When In3AlP4 in I-42m (on the lattice of In3AlAs4) is calculated with DFT-PBEsol (remark: without LO-TO splitting), the highest optical phonon frequency at Γ is 350 cm^-1. We ran DFT (r2SCAN) on MgY<sub>4</sub>Se<sub>7</sub> in Cm (+2% uniaxial strain along [010]) (remark: doubtful: the cells may differ in a second way, such as a distortion that only some of them made, so their differences needn't come from the stated change; without LO-TO splitting) and found that its highest optical phonon frequency at Γ is 242 cm^-1. We ran hybrid DFT (HSE06) on LuInSe2 in R3m (remark: without LO-TO splitting) and found that its highest optical phonon frequency at Γ is 166 cm^-1. We ran DFT-PBEsol on NbWTiC<sub>3</sub> in P3m1 (remark: without LO-TO splitting) and found that its highest optical phonon frequency at Γ is 713 cm^-1. We ran DFT (LDA) on ordered GeS0.2Se0.2Te0.6 in Cm, #8 (remark: without LO-TO splitting) and found that its highest optical phonon frequency at Γ is 239 cm^-1. We ran DFT-PBEsol on BaCu2HfSe4 in I222 (remark: without LO-TO splitting) and found that its highest optical phonon frequency at Γ is 279 cm^-1. We ran DFT (r2SCAN) on Li<sub>2</sub>NbPO<sub>6</sub> in R-3 (remark: without LO-TO splitting) and found that its highest optical phonon frequency at Γ is 930 cm^-1. When Ta3Cr5 in P4/mmm is calculated with DFT (r2SCAN) (remark: without LO-TO splitting), the highest optical phonon frequency at Γ is 351 cm^-1. We ran DFT-PBEsol on TiTaRuAl in Pmmm (remark: without LO-TO splitting) and found that its highest optical phonon frequency at Γ is 377 cm^-1. When Sc<sub>6</sub>YN<sub>7</sub> in I4/mmm is calculated with DFT-PBEsol (remark: without LO-TO splitting), the highest optical phonon frequency at Γ is 624 cm^-1. We ran PET-OMAD-S (machine-learned potential) on Cu3Si2 in R-3m (remark: without LO-TO splitting) and found that its highest optical phonon frequency at Γ is 336 cm^-1. When In<sub>3</sub>BAs<sub>4</sub> in Pmm2 is calculated with DFT-PBEsol (remark: without LO-TO splitting), the highest optical phonon frequency at Γ is 565 cm^-1. When RbKBaSrBr<sub>6</sub> in R3 (on the lattice of RbKBaSrI6) is calculated with DFT (r2SCAN) (remark: without LO-TO splitting), the highest optical phonon frequency at Γ is 115 cm^-1. When rock-salt CaO in Fm-3m (at 12 GPa) is calculated with r²SCAN+D4 (remark: without LO-TO splitting), the highest optical phonon frequency at Γ is 348 cm^-1. Measurements on CaO (Fm-3m) at ambient pressure find a highest zone-centre phonon of 295 cm⁻¹ (infrared dielectric response). When NbOsSb in F-43m is calculated with hybrid DFT (HSE06) (remark: without LO-TO splitting), the highest optical phonon frequency at Γ is 205 cm^-1. We ran DFT (r2SCAN) on BeS in P42/mnm (remark: without LO-TO splitting) and found that its highest optical phonon frequency at Γ is 616 cm^-1.